We ran vdW-DF-C09 on NaBSe2 (I-42d) (on the lattice of AgBSe2) and found that its theoretical minimum direct energy gap is 2.964 eV.
We ran HSE06 on ordered Mg0.5Cd0.5O (P4/mmm) and found that its theoretical minimum direct energy gap is 3.586 eV.
We ran HSE06 on ordered CdS0.2Se0.2Te0.6 (Cm) (+3% biaxial strain in the (001) plane) and found that its theoretical minimum direct energy gap is 1.274 eV, its E_strained − E_unstrained is 7.688 meV/atom and its avg. in-plane stress (+ = tension) is 1.347 GPa.
When HfPd2O6 (P-31m) is calculated with HSE06, the theoretical minimum direct energy gap is 2.941 eV, the G_VRH is 109.1 GPa, the Hill-averaged Young's modulus is 283.4 GPa, the elastic modulus C11 is 395.6 GPa, the elastic modulus C12 is 180.0 GPa and the elastic modulus C13 is 186.2 GPa.
When PbZnSSe (R3m) (at 2 GPa) is calculated with HSE06, the theoretical minimum direct energy gap is 1.602 eV.
When HfPbO4 (Cmmm) is calculated with GLLB-SC, the theoretical minimum direct energy gap is 2.890 eV.
When Zn2Sb2O7 (C2/m) (+2.4% uniaxial strain along [001], other dimensions held) is calculated with GW (G0W0 from HSE06), the theoretical minimum direct energy gap is 4.381 eV.
We ran HSE06 on silver metagermanate (Cc) and found that its theoretical minimum direct energy gap is 2.011 eV.
We ran HSE06+D3 on TeSe (P1) (+0.5% uniaxial strain along [100]) (remark: doubtful: the step to a band edge, which was taken from another method's bands, may not hold here) and found that its theoretical minimum direct energy gap is 1.573 eV. Measurements on unstrained Se0.5Te0.5 (alloy, P3121) find an optical gap of 0.75 eV (approximate, nominal composition, optical absorption).
When LiBi4Nb3O14 (C2/c) (+3% shear strain between [001] and [010]) is calculated with DSH+SOC, the theoretical minimum direct energy gap is 4.546 eV. When unstrained LiBi4Nb3O14 (C2/c) is measured, the band gap is 3.0 eV (UV-visible spectra).
We ran PBEsol on ordered Zn0.5Cd0.5S0.25Se0.5Te0.25 (Amm2) and found that its theoretical minimum direct energy gap is 0.348 eV.
We ran revM11 on MgCdHg4S6 (Cm) (+1.6% uniaxial strain along [100]) and found that its theoretical minimum direct energy gap is 5.873 eV.
We ran HSE06 on Ag7Zr6F31 (R-3) (-0.5% uniaxial strain along [11-20]) and found that its theoretical minimum direct energy gap is 4.920 eV, its E_strained − E_unstrained is 0.079 meV/atom and its stress along the uniaxial loading direction (positive for tension) is -0.408 GPa.
When Zn2In2S5 (R3m) (-2.25% biaxial strain in the (11-20) plane) is calculated with r²SCAN+D4, the theoretical minimum direct energy gap is 0.612 eV. Experiment gives unstrained Zn2In2S5 (IIIa, R3m) a band gap of 2.5 eV (300 K, direct, E perpendicular to c, reflection).
When BaSnO2 (Pmmn) is calculated with sX-LDA, the theoretical minimum direct energy gap is 1.788 eV and the median of the optical transition energies is 6.062 eV.
When CaK2I4 (C2/m) is calculated with PBEsol, the theoretical minimum direct energy gap is 3.519 eV.